Simulation summary

| formula | space group | system | method | remark | computed VBM–CBM gap [eV] | measured |
|---|---|---|---|---|---|---|
| molybdenum aluminum antimonide (Mo2AlSb3) | P-4m2 | - | optB88-vdW | - | 0.00 | - |
| Co2Zn2Si | P-3m1 | - | r2SCAN-L | - | 0.00 | - |
| ScGaAlN3 | I4mm | at 7.5 GPa | DD-PBE0 | - | 1.46 | - |
| lanthanum iridium germanide (LaIrGe3) | I4mm | - | LDA | - | 0.00 | band gap = 0 eV (a metal, no gap) |
| AgHg2GaSeS3 | Cm | - | GW (G₀W₀@HSE06) | - | 1.06 | - |
| CaPtSiGe2 | I4mm | +2.4% biaxial strain in the (110) plane | HSE | - | 0.00 | - |
| PbTe (lead monotelluride) | P63/mmc | under biaxial strain of -1.2% in the (11-20) plane | HSE | - | 0.25 | unstrained PbTe (Fm-3m): band gap = 0.31 eV (direct) |
| niobium cobalt ruthenium silicide (NbCoRuSi2) | I-4m2 | in the NbCoNiSi2 lattice | HSE12 | - | 0.00 | - |
| cesium cadmium phosphide (CsCd4P3) | P4/mmm | - | HSE | - | 1.20 | - |
| scandium aluminum nitride (Sc2AlN3) | I4/mmm | P = 1.5 GPa | mBJ | - | 1.24 | - |
| Ba4SeS2Te | Pmmm | under uniaxial strain of +1% in the [001] direction | r2SCAN0+SOC | - | 3.33 | - |
| intermetallic Hf3Au6Zn2Ga | Immm | - | HSE | - | 0.00 | - |
| In2NP | Pmc21 | - | HSE | - | 0.25 | - |
| TaS (tantalum monosulfide) | I41md | - | WC | - | 0.00 | - |
| Pt3TeSe5 | P3m1 | - | r2SCAN+D3(BJ) | - | 0.00 | - |
| Li2CdPbO4 | I-42m | - | HSE | - | 2.20 | - |
| ZnMoO4 (zinc molybdenum oxide) | P2/c | under biaxial strain of -3% in the (100) plane | DD-RSH-CAM | - | 4.71 | unstrained ZnMoO4 (wolframite, P2/c): band gap = 3.22 eV |
| intermetallic Zr2TaRu6Zn3 | Cmmm | - | HSE | - | 0.00 | - |
| wurtzite ZnO | P63mc | +2.25% shear strain between [0001] and [1-100] | HSEsol | - | 2.36 | unstrained ZnO (P63mc): band gap = 3.37 eV (300 K) |
| Na3Sr3P2Sb | P-62m | - | GW (G₀W₀@HSE06) | - | 1.95 | - |
| AgZn2AlSeS3 | Cm | - | GW (G₀W₀@r2SCAN) | - | 3.03 | - |
| weberite-type La3TaO7 | Cmcm | +1% uniaxial strain along [100] | evGW0@r2SCAN | - | 5.73 | unstrained La3TaO7 (orthorhombic weberite, Cmcm): band gap = 4.6 eV |
| Ag2ZnSiS2TeSe | Cm | - | rVV10 | doubtful: the gap is so narrow that the bands may be crossed or inverted | 0.05 | - |
| niobium titanium carbide (Nb3TiC4) | Cmmm | - | vdW-DF3-opt1 | - | 0.00 | - |